{"formula": "orthorhombic nickel monosilicide", "sg": "Pnma", "xc": "SevenNet-l3i5 (machine-learned potential)", "volume [A^3/atom]": 12.2, "lab value": "volume = 12.09 Å³/atom (diffraction)"}
{"formula": "S-Al₂CuMg", "case": "(0 1 0) surface plane, 13.8 Å slab", "xc": "PBEsol", "γ_surf [J m⁻²]": 1.20}
{"formula": "AlInMgN₄Ti", "sg": "P3m1", "case": "neutral N vacancy (next to 1 Al, 1 In and 3 Mg), supercell of 32 atoms", "xc": "PBEsol", "mean radial displacement of the defect's first coordination shell (positive outward) [angstrom]": 0.052, "maximum host-atom displacement [angstrom]": 0.556}
{"formula": "CdMnBr2Cl2", "case": "sheet", "xc": "PBE+U", "remark": "doubtful", "electron band mass [m₀]": 0.52}
{"formula": "wurtzite CdTe", "sg": "P63mc", "case": "(10-10) surface, 7.9 Å film", "xc": "PBEsol", "electron affinity (EA) [eV]": 3.88, "lab value": "CdTe (F-43m): electron affinity = 4.28 eV"}
{"formula": "N₅Sc₄Y", "sg": "C2/m", "case": "(1 0 0) surface plane, 9.4 Å slab", "xc": "r²SCAN", "mean nearest-neighbour (NN) spacing [angstrom]": 2.097, "slab thickness d between the centres of the outermost atoms [angstrom]": 7.872, "closest atom–atom distance [angstrom]": 2.011}
{"formula": "ordered Al₀.₅In₀.₅N", "sg": "P4̄m2", "xc": "PBEsol", "elastic Debye temperature θ_D [K]": 536.1}
{"formula": "AgAlO₁₂Sb₄", "sg": "P2/m", "xc": "LDA", "ΔE_f [eV/atom]": -1.55}
{"formula": "Li4Zn4As3P", "sg": "P-43m", "xc": "r²SCAN", "cell parameter a [angstrom]": 5.856}
{"formula": "Ga5As4Sb", "sg": "R3m", "xc": "r²SCAN", "remark": "doubtful: the gap is so narrow that the bands may be crossed or inverted", "calculated smallest direct gap [eV]": 0.017}
{"formula": "silver", "case": "(0 0 1) surface plane, 16.2 Å slab", "xc": "PBEsol", "work function Φ [eV]": 4.38, "lab value": "work function = 4.64 eV (fcc, single crystal, (001) face)"}
{"formula": "IrNi", "sg": "P4/mmm", "case": "(1 1 0) surface plane, 3.8 Å slab", "xc": "PBE", "mean nearest-neighbour (NN) spacing [angstrom]": 2.497, "slab thickness d between the centres of the outermost atoms [angstrom]": 1.787, "closest atom–atom distance [angstrom]": 2.497}
{"formula": "Pt2Al3", "sg": "P-3m1", "case": "Sn substituting for Al (11-fold site), under -0.8% of biaxial strain in the (0001) plane, 1 in 27", "xc": "PBE", "density of states N(E) averaged over approximately E_F ± 0.4 eV [states/eV per atom]": 0.178}
{"formula": "Pd", "sg": "Fm-3m", "case": "(110) surface, 9.6 Å film", "xc": "MEAM (force field)", "γ_surf [J m⁻²]": 1.73, "lab value": "Pd (fcc, Fm-3m): mean surface energy = 2.1 J/m²"}
{"formula": "B19 IrMo", "sg": "Pmma", "case": "(0 0 1) surface plane, 19.2 Å slab", "xc": "r²SCAN", "density of states N(E) averaged over approximately E_F ± 0.2 eV [states/eV per atom]": 0.770}
{"formula": "C₅W₆", "sg": "C2/m", "case": "(0 1 0) surface plane, 13.7 Å slab", "xc": "PET-MAD-S 1.6 (machine-learned potential)", "γ_surf [J m⁻²]": 2.90}
{"formula": "HfO₄V", "sg": "I4₁md", "xc": "MACE-MPA-0 (machine-learned potential)", "volume [A^3/atom]": 11.6}
{"formula": "CNbTa", "sg": "P3m1", "case": "neutral Nb antisite on the Ta site, vs. pure elements, 27 atoms/cell", "xc": "PET-OMat-S (machine-learned potential)", "formation enthalpy [eV]": 0.21}
{"formula": "NbSi₄Ti", "sg": "F222", "case": "(1 1 0) surface plane, 8.3 Å slab", "xc": "PBE", "remark": "doubtful: it includes the strain energy of another functional's geometry", "γ_surf [J m⁻²]": 2.47}
{"formula": "antifluorite dipotassium oxide", "sg": "Fm3̄m", "case": "N replacing O, 1 out of 8", "xc": "LDA", "calculated largest gap near E_F [eV]": 1.123, "calculated energy separation between the highest filled and lowest empty states [eV]": 0.000}
{"formula": "magnesium oxide", "case": "neutral O vacancy, 54-atom host supercell, Mg-rich regime", "xc": "PBEsol+D3(BJ)", "remark": "doubtful: it includes the strain energy of another functional's geometry", "formation enthalpy [eV]": 1.28}
{"formula": "ordered W₀.₈₇₅Mo₀.₁₂₅", "sg": "P4̄m2", "xc": "PBE", "density of states N(E) averaged over approximately E_F ± 0.4 eV [states/eV per atom]": 0.462}
{"formula": "AsGa₂InP₂", "case": "film with its surfaces parallel to the (100) planes, ~8 Å thick, indexed on the ordered crystal's axes", "xc": "LDA", "calculated VBM–CBM gap [eV]": 1.21}
{"formula": "IrPt₃", "sg": "P4/mmm", "xc": "optB88-vdW", "calculated VBM–CBM gap [eV]": 0.00}
{"formula": "CN₂Nb₄", "sg": "I4̄m2", "case": "neutral Nb vacancy (5-fold site), supercell of 35 atoms", "xc": "PBEsol", "density of states N(E) averaged over approximately E_F ± 0.4 eV [states/eV per atom]": 0.447}
{"formula": "Bi₂Sb₂SeTe₅", "sg": "Cm", "case": "(0 1 0) surface plane, 8.6 Å slab", "xc": "PBEsol", "mean nearest-neighbour (NN) spacing [angstrom]": 2.799, "slab thickness d between the centres of the outermost atoms [angstrom]": 8.139, "closest atom–atom distance [angstrom]": 2.566}
{"formula": "2H-silicon carbide", "sg": "P6₃mc", "case": "(112̄0) surface plane, film thickness: 4.6 Å, termination: H", "xc": "r²SCAN", "electron affinity (EA) [eV]": 1.58}
{"formula": "CFe₃Hg", "sg": "Pm3̄m", "xc": "PBE", "magnetic moment per atom [μB/atom]": 1.28}
{"formula": "ScZnInO4", "sg": "R3m", "case": "(11-20) surface, 8.5 Å film", "xc": "PBE", "remark": "doubtful: it includes the strain energy of another functional's geometry", "γ_surf [J m⁻²]": 1.15}
{"formula": "AlCu₅", "sg": "P2/m", "case": "(0 0 1) surface plane, 12.6 Å slab", "xc": "PBE", "mean nearest-neighbour (NN) spacing [angstrom]": 2.564, "slab thickness d between the centres of the outermost atoms [angstrom]": 10.53, "closest atom–atom distance [angstrom]": 2.556}
{"formula": "C₃Hf₂Ti", "sg": "Cmmm", "case": "(0 1 0) surface plane, 13.5 Å slab", "xc": "PBEsol", "work function Φ [eV]": 4.29}
{"formula": "Hf₃S₅Se", "sg": "Cm", "case": "two-dimensional structure, 2 monolayers", "xc": "rVV10", "hole effective mass (harmonic mean over directions) [m₀]": 0.233}